Computed values

formula, space group, system, functional, remark, result, measured
SrSnP₂O₈, "C2/m, No. 12", -, MACE-MPA-0 (machine-learned potential), -, formation energy -2.54 eV per atom, -
BiSb3S4Se2, Cm, -, GW (G0W0 from r2SCAN), -, calculated energy gap 0.77 eV, -
In₂AlP₂As, "I4̄m2, No. 119", -, PBEsol+D3(BJ), doubtful: it includes the strain energy of another functional's geometry, formation energy -0.24 eV per atom, -
NaSr₂RbCl₆, "R3, No. 146", -, GGA-PBEsol, -, static dielectric constant κ 6.2, -
Cs2SrPb2Se4, C2/m, "-1.5% biaxial strain in the (001) plane, other dimensions held", r²SCAN, -, wavenumber of the lowest-lying optical phonon at the Brillouin zone centre (negative if imaginary) 29.36 cm-1; one-third of the trace of the high-frequency dielectric tensor 5.532; polarization-averaged long-wavelength refractive index 2.352, -
NaH₂I, "P2₁/m, No. 11", -, rVV10, -, electron band mass 0.50 m₀, -
CuAgGa₂S₂Se₂, "P1, No. 1", -, r²SCAN, -, hole conductivity effective mass (directional harmonic mean) 0.370 m₀, -
β-Nb2C, P-31m, -, r²SCAN, -, room-temperature resistivity 37.6 μΩ-cm, "Nb2C (hcp, P63/mmc): resistivity = 65 μΩ cm (298 K)"
NbV₃Au₄Al₄, "C2/m, No. 12", -, r²SCAN, not the ground state, average distance from Nb to its 14 nearest neighbors 2.929 Å; average distance from V to its 14 nearest neighbors 2.907 Å, -
L12 MnNi₃, "Pm3̄m, No. 221", "ε_[001] = +2%, uniaxial", DFT-LDA, -, magnetic moment per atom 0.97 μB/atom, "unstrained MnNi3 (Cu3Au type (L1_2), Pm-3m): saturation moment per atom = 1.02 μB"
AgZn₂AlSe₂S₂, "Fmm2, No. 42", -, optB86b-vdW, doubtful, hole conductivity effective mass (directional harmonic mean) 0.850 m₀, -
RbIrS₂, "P3̄m1, No. 164", -, MS1, -, average volume per atom 21.5 Å³ per atom, -
LaCuAs₂, "R3̄m, No. 166", cell parameters taken from LaIrAs₂, HSE, -, calculated energy gap 0.00 eV, -
Ti₈Mo₂NiPt, "I4/mmm, No. 139", "+1.5% biaxial strain in (100), no Poisson relaxation", r²SCAN, -, DOS near EF (about ±0.4 eV) 1.307 states/eV per atom; strain energy 7.281 meV atom⁻¹; average in-plane stress (σxx + σyy)/2 (tensile > 0) 4.713 GPa, -
ScMo₅, "C2/m, No. 12", under an applied pressure of 12 GPa, r²SCAN, -, wavenumber of the lowest-lying optical phonon at the Brillouin zone centre (negative if imaginary) 158.5 cm-1, -
Y3GaN, Pm-3m, +1.6% uniaxial strain along [001], GGA-PBEsol, -, "bulk resistivity × MFP, c direction 21.87 10⁻¹⁶ Ω m²; strain energy 3.081 meV atom⁻¹; applied uniaxial stress (σ > 0 for tension) 2.911 GPa", -
rhombohedral LaFeO₃, "R3̄c, No. 167", "biaxial ε∥ = -1.2%, (0001) plane", MACE-MPA-0 (machine-learned potential), -, average volume per atom 12.4 Å³ per atom, "unstrained LaFeO3 (Pnma): volume = 12.14 Å³/atom (275 K, diffraction)"
TlTaF6, R-3, -, HSE, -, average volume per atom 26.8 Å³ per atom, -
AlPOTe₂Se, "P1, No. 1", -, mBEEF, -, formation energy -0.80 eV per atom, -
TaZnAl₂, "P4/mmm, No. 123", -, GGA-PBEsol, -, average volume per atom 15.1 Å³ per atom, -
TlScF₆, "R3̄, No. 148", -, M06-SX, -, calculated energy gap 6.77 eV, -
Y₃Zn₂Al, "P4/mmm, No. 123", -, r²SCAN, -, average volume per atom 22.9 Å³ per atom, -
CoPt2Ni, P4/mmm, -, DFT-LDA, -, calculated energy gap 0.00 eV, -
ZnGa₂Te₄, "R3̄m, No. 166", -, HISS+SOC, -, calculated minimum direct energy gap 0.885 eV, "ZnGa2Te4 (defect chalcopyrite, I-4): band gap = 1.35 eV (298 K)"
BiAuF₆, "Fm3̄m, No. 225", -, HSE, "doubtful: a missing or small moment may come from starting with too little spin, or none", DOS near EF (about ±0.2 eV) 0.389 states/eV per atom, -
tetragonal YNbO₄, "I4₁/a, No. 88", -, HSE, -, lattice parameter a 5.185 Å; unit-cell edge length c 10.97 Å; ρ_calc 5.536 g/cm^3; average distance from each atom to its closest neighbor 1.940 Å; smallest separation between any niobium atom and another atom 1.861 Å, "a = 5.16, c = 10.89 Å (fergusonite-(Y), scheelite type), density = 5.7 g/cm³ (fergusonite, tetragonal, natural mineral)"
famatinite (Cu₃SbS₄), -, -, DFT-LDA, doubtful: it includes the strain energy of another functional's geometry, formation energy -0.33 eV per atom, "formation enthalpy = -248 kJ/mol, or -0.321 eV/atom (powder, 298 K, EMF)"
ZrZnSb₂, "Amm2, No. 38", -, HSE, doubtful: it includes the strain energy of another functional's geometry, formation energy -0.43 eV per atom, -
ordered K₀.₈Li₀.₂I, "R3̄m, No. 166", -, r²SCAN, -, formation energy -1.74 eV per atom, -
LaNiP, "I4₁md, No. 109", -, r²SCAN, -, formation energy -1.27 eV per atom, -
Sc₄TiO₈, "C2/m, No. 12", "biaxial ε∥ = +1.5%, (010) plane", r²SCAN, -, average volume per atom 12.4 Å³ per atom, -
Mg₂Zn₃CdS₂Se₄, "P1, No. 1", "biaxial ε∥ = -1.5%, (100) plane", HSE, without LO-TO splitting, top zone-centre optical mode 357 cm-1, -